Simulation summary

rhombohedral GeBiSbTe4 (space group R3m), two-dimensional crystal, thickness 1 layer by optB88-vdW (remark: doubtful) => E_vac − E_VBM 4.82 eV
HfSn3Se3S5, two-dimensional crystal by DFT (PBEsol) => E_vac − E_VBM 6.18 eV
Ga2TeSe, sheet by MS2 (remark: doubtful) => E_vac − E_VBM 5.66 eV
monoclinic PbSn2O3 (space group P21/m), (010) surface plane, film 3.9 angstroms in thickness by HSE06@PBE => E_vac − E_VBM 5.44 eV
orthorhombic Si2CN4 (space group Aea2), (100) surface plane, film 5.5 angstroms in thickness by DFT (PBEsol) => E_vac − E_VBM 6.47 eV
3R-molybdenum(IV) selenide, two-dimensional crystal, thickness 1 layer by HSE06@PBE => E_vac − E_VBM 5.44 eV
cubic zinc telluride, (110) surface plane, film 17.5 angstroms in thickness by HSE06@PBE => E_vac − E_VBM 5.63 eV; vs experimental value: ionisation energy = 5.75 eV ((110) face)
alpha-quartz germanium(IV) oxide (space group P3221), (0001) surface plane, film 9.6 angstroms in thickness by DFT (PBE) => E_vac − E_VBM 8.25 eV
BiSbTe3, neutral Te vacancy (next to 2 Bi and 1 Sb) in a sheet, 20-atom cell by hybrid DFT (HSE06) (remark: doubtful) => E_vac − E_VBM 4.97 eV
Al4P3As (space group Cm), (010) surface, 7.8 Å film by hybrid DFT (HSE06) => E_vac − E_VBM 6.15 eV
tetragonal thorium oxide sulfide (ThOS) (space group P4/nmm), (100) surface plane, film 9.8 angstroms in thickness by hybrid DFT (HSE06) => E_vac − E_VBM 5.44 eV
rhombohedral silicon(IV) oxide (SiO2) (space group R32), (10-10) surface plane, film 9.3 angstroms in thickness by WC => E_vac − E_VBM 7.66 eV; vs experimental value: SiO2 (amorphous): ionisation energy = 9.4 eV
Si2COS (space group Cc), (010) surface, 9.3 Å film by DFT (PBE) => E_vac − E_VBM 5.97 eV
trigonal Zn4SSe2Te (space group P3m1), (11-20) surface plane, film 10.0 angstroms in thickness by HSE06@PBE => E_vac − E_VBM 5.85 eV
orthorhombic Ge2N2O (space group Cmc21), (010) surface plane, film 11.7 angstroms in thickness by hybrid DFT (HSE06) => E_vac − E_VBM 7.48 eV
scheelite lanthanum orthoniobate, (001) surface plane, film 14.7 angstroms in thickness by DFT (PBEsol) => E_vac − E_VBM 6.71 eV
Janus SnSSe (space group P3m1), two-dimensional crystal, N = 2 layers by PBEsol+D3(BJ) (remark: doubtful) => E_vac − E_VBM 5.97 eV
diamond cubic elemental silicon, (111) surface plane, H-passivated thin film, t = 9.4 Å by DFT (PBE) => E_vac − E_VBM 4.84 eV
Sb8TeS11, sheet by DFT (LDA) (remark: doubtful) => E_vac − E_VBM 5.35 eV
trigonal HfSSe (space group P3m1), two-dimensional crystal, N = 2 layers by PBE+D3(BJ) => E_vac − E_VBM 5.68 eV
orthorhombic GeZrO4 (space group Cmmm), (010) surface plane, film 13.4 angstroms in thickness by DFT (PBE) => E_vac − E_VBM 7.29 eV
CaF2 (space group Pnma), (001) surface, 13.9 Å film by revTPSS => E_vac − E_VBM 7.68 eV; vs experimental value: CaF2 (Fm-3m): ionisation energy = 11.96 eV (printed as work function, Fermi energy plus half the gap)
In2AlAs3 (space group I-4m2), (100) surface, 8.4 Å film by DFT (PBE) => E_vac − E_VBM 4.98 eV
layered perovskite KLaTiO4, (100) surface plane, film 7.6 angstroms in thickness by DFT (r2SCAN) => E_vac − E_VBM 4.76 eV